## LiNiAl$_{2}$ (Fm-3m)
PET-OMat-S (machine-learned potential) results
volume: 12.7 Å³/atom

## PbFeO$_{3}$ (Pm-3m)
optB88-vdW results
volume: 11.5 Å³/atom

## InGa$_{3}$PBi$_{3}$ (Pmm2)
PET-OMat-S (machine-learned potential) results
volume: 31.6 Å³/atom

## rock-salt GaTe, -1% uniaxial strain along [111]
DFT-LDA results
volume: 24.2 Å³/atom
measured: unstrained GaTe (C2/m): volume 29.94 Å³/atom (diffraction)

## NaAg$_{2}$InCl$_{6}$ (R3), -1.5% biaxial strain in the (0001) plane
DFT (PBEsol) results
volume: 23.4 Å³/atom

## Ag$_{2}$CaSnS$_{4}$ (I-42m)
hybrid DFT (HSE06) results
volume: 25.9 Å³/atom

## Mo2 Te8 Ti1 W1 (Pmm2), at 0.5 GPa
rVV10 results
volume: 26.5 Å³/atom

## AgGeSiAs$_{2}$P (P1)
DFT (PBEsol) results
volume: 21.7 Å³/atom

## Rb2LiSb (F-43m)
DFT (PBEsol) results
volume: 32.8 Å³/atom

## InSn (P4/mmm), -2% uniaxial strain along [100]
hybrid DFT (HSE06) results
remark: doubtful: the k-mesh, or the interpolation on it, may be too coarse
volume: 26.8 Å³/atom

## Ga4PAs3 (P3m1)
DFT (r2SCAN) results
volume: 22.1 Å³/atom

## MoCu (Pmma)
PET-OMAD-S (machine-learned potential) results
volume: 13.4 Å³/atom

## TaCr$_{7}$ (I4/mmm)
HSE03 results
volume: 12.0 Å³/atom

## Sc$_{2}$Al$_{2}$BiSb (I4mm)
r2SCAN+rVV10 results
volume: 22.1 Å³/atom

## Ba$_{3}$In$_{2}$O$_{6}$ (I4/mmm)
HSE12 results
volume: 17.2 Å³/atom
measured: volume 17.33 Å³/atom (diffraction)

## Mg$_{2}$NCl (P6$_{3}$/mmc)
PET-OMat-S (machine-learned potential) results
volume: 14.3 Å³/atom